First-principles data

Q: What does DFT (PBE) give for B1 sodium bromide?
A: The electron effective mass is 0.32 m_0.

Task: estimate the BLYP result for InGaAlN3 [P3m1, #156].
Answer: calculated band gap 0.73 eV

Task: estimate the optB88-vdW result for AlB3N2Sb2 [Pmm2].
Answer: calculated band gap 0.00 eV

Q: What does PET-OMat-S (machine-learned potential) give for YInAlN3 [P3m1]?
A: The lowest zone-center optical phonon frequency (negative if imaginary) is 103.3 cm⁻¹.

Task: estimate the DFT (PBEsol) result for Cs4P2S5 [Cm].
Answer: electron effective mass 1.10 m_0

Task: estimate the DFT (PBEsol) result for AuCu3-type YSn3 [Pm-3m, #221] (uniaxial strain ε = -1.2% along [111]) (remark: without LO-TO splitting).
Answer: ω_max(Γ) 157 cm⁻¹

Q: What does r2SCAN meta-GGA give for Ge5STe4 [Cm, #8]?
A: The electron effective mass is 0.24 m_0.

Task: estimate the DFT (PBEsol) result for In2AlP2Sb [P3m1, #156] (remark: doubtful).
Answer: near-Fermi-level density of states (DOS, window half-width ≈ 0.2 eV) 0.052 states/eV per atom

Task: estimate the DFT (PBE) result for FeTeS [Pmn21, #31] (shear strain of +6.75% between the [001] and [100] directions).
Answer: lowest zone-center optical phonon frequency (negative if imaginary) 120.4 cm⁻¹

Task: estimate the MACE-MPA-0+D3(BJ) (machine-learned potential) result for ScInO3 [I4/mcm, #140] (remark: without LO-TO splitting).
Answer: ω_max(Γ) 946 cm⁻¹

Task: estimate the SCAN result for cubic perovskite cesium germanium bromide.
Answer: cell volume per atom 34.0 A^3/atom

Task: estimate the r2SCAN meta-GGA result for RbKMnF4 [P4/mmm, #123].
Answer: largest local magnetic moment (spin contribution) 4.590 μB

Q: What does DFT (PBE) give for In3AlO6 [R3] (remark: without LO-TO splitting)?
A: The ω_max(Γ) is 607 cm⁻¹.

Task: estimate the PBE+D3(BJ) result for AlB7N8 [Imm2, #44] (P = 4 GPa) (remark: doubtful).
Answer: directionally averaged hole effective mass (harmonic mean) 1.292 m_0

Q: What does PET-OMat-S (machine-learned potential) give for stannite CZTSe (uniaxial strain ε = -2% along [001])?
A: The cell volume per atom is 23.8 A^3/atom.
As measured, unstrained Cu2ZnSnSe4 (I-42m) has a volume of 22.93 Å³/atom (diffraction).

Q: What does DFT (PBEsol) give for Mg3CdO4 [Pm-3m] (+2% biaxial strain in the (001) plane)?
A: The static εr is 25.1.